Computed values

Q: What does GGA-PBEsol give for PtNiSi2 (Pmc21)?
A: The electronic DOS in a window of about ±0.2 eV centered on the Fermi energy is 0.245 states/eV per atom.

Task: estimate the HSE result for Fe_Ga in TlGaSSe (P-6m2, #187) (1 in 8).
Answer: theoretical widest band gap in the vicinity of the Fermi level 0.574 eV, theoretical gap between the highest occupied and lowest unoccupied levels 0.574 eV, net spin magnetic moment per cell 5 Bohr magnetons and highest spin moment of any atom 3.630 Bohr magnetons

Q: What does GFN1-xTB (tight binding) give for neutral O_i in Ge (germanium) (32-atom cell)?
A: The electronic DOS in a window of about ±0.4 eV centered on the Fermi energy is 0.049 states/eV per atom.

Task: estimate the r²SCAN result for Si6CN7 (P1, #1) (close pair).
Answer: highest spin moment of any atom 0.441 Bohr magnetons

Task: estimate the PET-MAD-S 1.6 (machine-learned potential) result for θ-aluminium oxide (C2/m, #12).
Answer: cell volume per atom 9.4 A^3/atom
Measurements on it find a volume of 9.37 Å³/atom (diffraction).

Q: What does PET-OMAD-S (machine-learned potential) give for L12 AgPt3 (Pm-3m, #221)?
A: The G_Hill is 64.84 GPa, the Young's modulus E in the Hill approximation is 177.1 GPa, the alloy formation energy referenced to the Fm-3m phases of platinum and silver is 29.05 meV/atom, the ν (Hill average) is 0.365, the polycrystalline P-wave velocity is 4.025 km s⁻¹ and the aggregate shear-wave velocity V_S is 1.854 km s⁻¹.

Q: What does GGA-PBEsol give for the (110) surface of CoRuAl2 (P4/mmm) (8.2 Å film)?
A: The specific surface energy is 2.49 J/m².

Task: estimate the r2SCAN+D3(BJ) result for the (001) face of beta-caesium chloride (13.8 Å film) (remark: doubtful: it includes the strain energy of another functional's geometry).
Answer: specific surface energy 0.15 J/m²

Task: estimate the r²SCAN result for neutral V_P (site 1 of 2) in Al5P4As (Cm, #8) (30-atom cell).
Answer: net spin magnetic moment per cell 0.998 Bohr magnetons and highest spin moment of any atom 0.062 Bohr magnetons

Q: What does GGA-PBE give for wurtzite indium monoantimonide (P63mc, #186)?
A: The formation enthalpy is -0.11 eV per atom.
Experimentally, InSb (F-43m) has a formation enthalpy of -30.5 kJ/mol, or -0.158 eV/atom (298.15 K).

Q: What does HSE03 give for a two-dimensional crystal of Mo3Se2S4?
A: The EA is 4.11 eV.

Task: estimate the WC result for neutral N_i in HfTiN (Cmmm, #65) (24-atom cell).
Answer: electronic DOS in a window of about ±0.4 eV centered on the Fermi energy 0.460 states/eV per atom

Task: estimate the PBE+D3(BJ) result for neutral W_Mo (next to 5 S and 1 Se) in WMoS2Se2 (Cm, #8) (24-atom cell).
Answer: theoretical widest band gap in the vicinity of the Fermi level 0.737 eV and theoretical gap between the highest occupied and lowest unoccupied levels 0.737 eV
Experimentally, WMoS2Se2 (alloy, P63/mmc) has an optical gap of 1.74 eV (nanostructure, UV-Vis absorbance).

Task: estimate the GGA-PBE result for a film, in (100) orientation, of MgW (about 12 Å thick).
Answer: electronic DOS in a window of about ±0.2 eV centered on the Fermi energy 0.792 states/eV per atom

Task: estimate the PET-OMat-S (machine-learned potential) result for the (110) face of CuGaAl (F-43m, #216) (10.1 Å film).
Answer: specific surface energy 1.06 J/m²

Q: What does GGA-PBEsol give for the (11-20) face of HgGeSb2 (R3m, #160) (6.7 Å film)?
A: The average distance from each atom to its closest neighbor is 2.650 Å, the vertical distance between the film's topmost and bottommost nuclei is 5.301 Å and the shortest interatomic contact is 2.538 Å.

Task: estimate the DFT-LDA result for a two-dimensional crystal of AgP2VSe6 (C2, #5) (2 layers).
Answer: highest spin moment of any atom 2.254 Bohr magnetons

Task: estimate the SCAN result for K_Ba in BaSrZrGeO6 (F-43m, #216) (1 in 4) (remark: doubtful: it includes the strain energy of another functional's geometry).
Answer: substitution energy 4.56 eV

Q: What does r²SCAN give for Mo2As2O (R-3m, #166)?
A: The electronic DOS in a window of about ±0.2 eV centered on the Fermi energy is 0.637 states/eV per atom.

Q: What does r²SCAN give for neutral V_Ge in rutile germanium oxide (24-atom cell)?
A: The mean outward NN displacement Δr around the defect is 0.076 Å and the maximum change in position of a host atom is 0.084 Å.

Task: estimate the r²SCAN result for neutral V_Li in Li2ClBr (R-3m, #166) (28-atom cell, from the pure elements) (remark: doubtful: it includes the strain energy of another functional's geometry).
Answer: formation energy E_f 4.44 eV

Q: What does r²SCAN give for neutral Zn_Pd in PdZnAl4 (R-3m, #166) (24-atom cell)?
A: The electronic DOS in a window of about ±0.4 eV centered on the Fermi energy is 0.278 states/eV per atom.

Task: estimate the PBE+D3(BJ) result for CNH6F (R3m, #160).
Answer: cell volume per atom 8.3 A^3/atom

Task: estimate the HSE06@PBE result for a two-dimensional crystal of α-tin(II) selenide (Pnma, #62) (1 layer) (remark: doubtful: differences from other cells or methods may come from unequal k-meshes, smearings or other settings).
Answer: theoretical band gap 1.30 eV
Experiment gives SnSe (alpha phase monolayer, staggered black-phosphorus type, Pnma) a band gap of 2.12 eV (monolayer, film, 4.2 K, scanning tunneling spectroscopy).